{"formula": "zinc-blende aluminum arsenide", "measured": "electron mass 0.71 m_e (zinc blende, density-of-states)", "xc": "PBE+D3(BJ)", "electron effective mass [m₀]": 0.42}
{"formula": "Ti4Co5Ni", "sg": "P4/mmm", "xc": "DFT (PBEsol)", "net magnetization [Bohr magnetons per atom]": 0.08}
{"formula": "TiSn2PtSe8", "sg": "C2/m", "xc": "MACE-MPA-0 (machine-learned potential)", "bulk modulus [GPa]": 28}
{"formula": "Zn3Mg5O8", "sg": "R3m", "case": "-1% biaxial strain parallel to (0001)", "xc": "DFT (PBE)", "unit-cell parameter a [angstrom]": 2.982, "c [angstrom]": 60.56, "theoretical density [g/cm3]": 4.760, "average nearest-neighbor distance [angstrom]": 2.127, "minimum first-shell coordination distance d_min of O [angstrom]": 2.096, "longest O bond length in the first coordination shell [angstrom]": 2.189}
{"formula": "TlSbTi2O6", "sg": "Amm2", "xc": "mBJ", "electron effective mass [m₀]": 1.64}
{"formula": "Sn2TeS", "sg": "P4/mmm", "xc": "rev-vdW-DF2", "bulk modulus [GPa]": 44}
{"formula": "PZT 50/50 (Pb2ZrTiO6)", "sg": "I4mm", "measured": "PbZr0.5Ti0.5O3 (alloy, P4mm): refractive index 2.54 (film, ellipsometry at 633 nm); PbZr0.5Ti0.5O3 (perovskite, P4mm): electronic permittivity 5.64 (film, spectroscopic ellipsometry)", "xc": "DFT (PBEsol)", "average ε∞": 6.873, "isotropically averaged refractive index n(λ → ∞)": 2.622, "birefringence Δn (ne − no)": -0.061}
{"formula": "TiSn2Te6", "sg": "P-3m1", "xc": "r2SCAN+rVV10", "density of states N(E) averaged over approximately EF ± 0.2 eV [states/eV per atom]": 0.489}
{"formula": "AgYCs2Cl6", "sg": "Fm-3m", "case": "-1% biaxial strain parallel to (001)", "xc": "PET-OMAD-S (machine-learned potential)", "strain energy per atom [meV atom⁻¹]": 0.909, "direction-averaged in-plane stress σip (positive for tension) [GPa]": -0.510}
{"formula": "BaMgF4", "sg": "P4/mmm", "measured": "BaMgF4 (Cmc21): density 4.5 g/cm³", "xc": "DFT (PBE)", "theoretical density [g/cm3]": 4.384, "average nearest-neighbor distance [angstrom]": 2.357, "unit-cell parameter a [angstrom]": 3.892, "c [angstrom]": 5.941, "average nearest-neighbor distance at the 8-coordinate Mg site [angstrom]": 2.307}
{"formula": "ZrHf4C2N3", "sg": "Imm2", "xc": "DFT (PBEsol)", "calculated energy band gap [eV]": 0.00}
{"formula": "TiWO4", "sg": "Cmmm", "case": "+3% (010) biaxial strain, out-of-plane dimension fixed", "xc": "MACE-MPA-0 (machine-learned potential)", "remark": "doubtful: it relaxed to a cell whose proportions differ from the given one's by over 8%", "strain energy per atom [meV atom⁻¹]": 28.73, "direction-averaged in-plane stress σip (positive for tension) [GPa]": 12.52}